First-principles data

LaPd15Bi4 intermetallic (P4/mmm)
functional: DFT (r2SCAN)
width of hyperbolic range: 0.00 eV
mean interband ε2 from 800 to 2500 nm: 37

Ta2IrAu intermetallic (P4/mmm), Ir-193 Mossbauer data
functional: DFT (r2SCAN)
isomer shift against Ir metal (Ir): 0.97 mm/s

Ir3GeB (P2_1/m)
functional: DFT (r2SCAN)
volume: 13.1 Å³ per atom

Tl2PdBr3Cl (Amm2)
functional: r2SCAN+rVV10
electron mass (along b): 0.50 m_e
electron mass (along c): 0.57 m_e
electron mass (along a): 3.2 m_e

manganese(II) bromide (MnBr2) (P-3m1)
functional: hybrid DFT (HSE06)
calculated least direct gap: 4.29 eV
experiment: MnBr2 (P-3m1): band gap = 5.1 eV (film, 2 layers, 1.7 K, scanning tunnelling spectroscopy)

La2Cu5Ga3 intermetallic (Ibam)
functional: DFT (r2SCAN)
interband ε2 (3 eV): 8.4
interband ε2 (5 eV): 7.8

AlF3 (P4/nmm)
functional: hybrid DFT (HSE06)
calculated band gap: 10.03 eV
experiment: AlF3 (R-3c): band gap = 11.0 eV (approximate value)

Hf3N (hafnium nitride) (R-3c)
functional: DFT (r2SCAN)
unscreened plasma energy of free electrons: 3.00 eV
least unscreened plasma energy over polarisations: 2.55 eV
lowest plasmon: 13.89 eV
sunlight absorbed by an opaque piece: 49 %
daylight through a 10 nm film: 26 %
width of hyperbolic range: 0.00 eV

Mn3FeRh12 (P4/mmm)
functional: DFT (r2SCAN)
nearest neighbours (Fe–Rh): 2.66 Å
nearest neighbours (Rh–Rh): 2.66 Å
nearest neighbours (Mn–Rh): 2.68 Å

Rb3Pd2Br7 (rubidium palladium bromide) (I4/mmm)
functional: r2SCAN+rVV10
calculated least direct gap: 0.65 eV

Hf2InN (hafnium indium nitride) (P6_3/mmc)
functional: DFT (r2SCAN)
remark: metallic, and in good metals electrons carry most of the heat
electronic thermal conductivity by Wiedemann Franz at 300 K: 31 W/(m K)
bulk over shear modulus: 1.62
longitudinal sound speed: 4.86 km/s
transverse sound speed: 2.83 km/s
mean sound speed: 3.14 km/s
Debye temperature: 365 K
minimum lattice thermal conductivity: 0.89 W/(m K)

Y3Pt4Ge2 (yttrium platinum germanide) (C2/m)
functional: DFT (r2SCAN)
energy of formation: -1.20 eV per atom